Simulation summary

PBEsol gives CdSiN₂(112̄0) surface in R3m, rhombohedral (9.4 Å film) an E_vac − E_VBM of 5.1 eV.
r2SCAN+rVV10 gives a 2D sheet of SnGeS₂ in Pmc2₁, orthorhombic (1 layer) (remark: doubtful) an E_vac − E_VBM of 5.3 eV.
PBE gives YKC₄(010) surface in C2/m, monoclinic (7.7 Å film) an E_vac − E_VBM of 5.7 eV.
optB88-vdW gives a 2D sheet of PtSeTe in P3m1, trigonal (1 layer) (remark: doubtful) an E_vac − E_VBM of 5.8 eV.
LDA gives AlGaO₃(112̄0) surface in R3c, rhombohedral (9.9 Å film) an E_vac − E_VBM of 7.4 eV.
LDA gives the (11-20) surface of SnGeSeTe in R3m (4.2 Å film) an E_vac − E_VBM of 4.9 eV.
In the lab, SnO (P4/nmm) shows an ionisation energy of 4.65 eV (film, p-type, measured in air, photoelectron spectroscopy in air). PBE0@PBE predicts that a 2D sheet of SnO in Pmn2₁, orthorhombic (1 layer) has an E_vac − E_VBM of 6.4 eV.
Measurements on GeS (orthorhombic layered, Pnma) find an ionisation energy of 5.74 eV (XPS). LAK predicts that the (11-20) surface of GeS in R3m (22.6 Å film) has an E_vac − E_VBM of 4.5 eV.
HSE06@PBE predicts that a sheet of Sn2Pt2S7Se in Cm (2 layers) (remark: doubtful) has an E_vac − E_VBM of 6.9 eV.
r²SCAN gives a film with its surfaces parallel to the (001) planes of SrS (about 9 Å thick, with Ba for the outermost Sr) an E_vac − E_VBM of 3.7 eV.
LDA gives a 2D sheet of InSbSeTe₂ in R3m, rhombohedral (2 layers) an E_vac − E_VBM of 5.3 eV.
rev-vdW-DF2 gives a 2D sheet of Zr₃HfSe₈ in P3̄m1, trigonal (1 layer) an E_vac − E_VBM of 5.7 eV.
HSE06 gives V_{Te}⁰ (next to 2 Bi and 1 Sb) in a sheet of BiSbTe₃ (20-atom cell) (remark: doubtful) an E_vac − E_VBM of 5.0 eV.
HSE06@PBE predicts that a 2D sheet of alpha-ZrNBr (2 layers) has an E_vac − E_VBM of 7.0 eV.
PBE predicts that the (110) surface of HfSnO4 in I41/amd (9.6 Å film) has an E_vac − E_VBM of 7.2 eV.
rVV10 gives rutile MgF₂(001) surface in P4₂/mnm, tetragonal (13.7 Å film) an E_vac − E_VBM of 7.9 eV.
LDA gives a 2D sheet of AgP₂BiSe₆ in R3̄, rhombohedral (2 layers) an E_vac − E_VBM of 5.7 eV.
r2SCAN+D3(BJ) predicts that a sheet of InGaSe2 in P63mc (1 layer) (remark: doubtful) has an E_vac − E_VBM of 6.4 eV.
HSE06 predicts that Sn₂Ge₃SeTe₄(010) surface in Cm, monoclinic (6.3 Å film) (remark: doubtful: the k-mesh, or the interpolation on it, may be too coarse) has an E_vac − E_VBM of 4.8 eV.
LDA predicts that a 2D sheet of AgScP₂S₆ in P3̄1c, trigonal (1 layer) has an E_vac − E_VBM of 6.3 eV.
PBEsol predicts that the (010) surface of Cd5HgSe3Te3 in Cm (13.4 Å film) has an E_vac − E_VBM of 5.3 eV.
In experiments on GaS (P63/mmc), the ionisation energy is 6.5 eV. PBE+D3(BJ) predicts that a 2D sheet of GaS in P6̄m2, hexagonal (3 layers) has an E_vac − E_VBM of 5.8 eV.
HSE06@PBE gives a sheet of WSTe in P-3m1 (5 layers) (remark: doubtful) an E_vac − E_VBM of 5.2 eV.
LDA predicts that AlScYN₃(112̄0) surface in P3m1, trigonal (7.9 Å film) has an E_vac − E_VBM of 3.4 eV.
PBEsol gives Cd₄As₂S(112̄0) surface in P3m1, trigonal (4.4 Å film) an E_vac − E_VBM of 5.3 eV.
r2SCAN+rVV10 predicts that V_{Zr}⁰ in a sheet of ZrPI (36-atom cell) (remark: doubtful) has an E_vac − E_VBM of 5.5 eV.
WC gives the (11-20) surface of GaAl2P3 in P3m1 (7.7 Å film) an E_vac − E_VBM of 5.7 eV.
LDA gives cubic AlP(110) surface (7.7 Å film) an E_vac − E_VBM of 5.8 eV.
HSE06@PBE predicts that MgGeP₂(110) surface in I4̄2d, tetragonal (8.2 Å film) has an E_vac − E_VBM of 5.9 eV.
PBE predicts that ZrSiO₄(100) surface in I4̄m2, tetragonal (7.4 Å film) has an E_vac − E_VBM of 5.8 eV.
LDA gives a sheet of 1T-SnSe2 in P-3m1 (3 layers) an E_vac − E_VBM of 6.0 eV.
HSE06@PBE gives a 2D sheet of Zr₄SeS₇ an E_vac − E_VBM of 6.9 eV.